DFT results

Crystal & Space group & System & Method & Remark & Result & expt. \\
\hline
Σ5(310) grain boundary in copper with segregated tantalum & - & - & DFT (PBE) & - & GB segregation energy -1.28 eV per solute; embrittlement energy -0.813 eV per solute; segregation energy of the most weakly bound segregant -1.28 eV; GB excess volume 0.966 Å & - \\
NaCuO$_2$ & C2/m & face: (0 0 1) & DFT (r2SCAN) & - & average surface energy γ$_{avg}$ of the Wulff particle 0.59 J/m^2; area fraction of the dominant facet family in the Wulff shape 50 %; particle flatness (Wulff model) 2.45; equilibrium crystal shape (ECS) elongation 1.21; sphericity (Wulff construction) 0.76; ΔE$_f$ (5 nm particle) -1.091 eV per atom & - \\
Si: silicon with 2 B, 1 F and 1 H added, and 1 Si removed, in charge state −1, structure 87a6b8 & - & - & DFT (r2SCAN) & - & energy relative to the initial configuration -1.76 eV & - \\
dilute solid solution of antimony in silver held at 405 °C and −0.5 GPa & - & - & PBEsol barriers and modes in the five-frequency model & positive pressure is hydrostatic tension & log10 of the impurity diffusion coefficient in cm² s⁻¹ -13.86 & - \\
ThOSe & P4/nmm & - & r2SCAN+rVV10 & - & density ρ 9.52 g/cm^3; energy relative to competing phases -109 meV per atom; atomisation energy per atom 7.24 eV per atom & density = 9.49 g/cm³ (PbFCl type, X-ray density, X-ray diffraction) \\
CaIn2O4 & Fd-3m & - & DFT (r2SCAN) & - & calculated VBM–CBM gap 2.64 eV & CaIn2O4 (orthorhombic, Pnma): band gap = 3.88 eV (powder, diffuse reflectance) \\
CrB-type ThPt & - & (111)-oriented surface & DFT (PBE) & - & work function 3.25 eV & - \\
CuZrTe$_2$ & P3m1 & (0001)-oriented surface & r2SCAN+rVV10 & - & specific surface energy 0.02 J/m^2 & - \\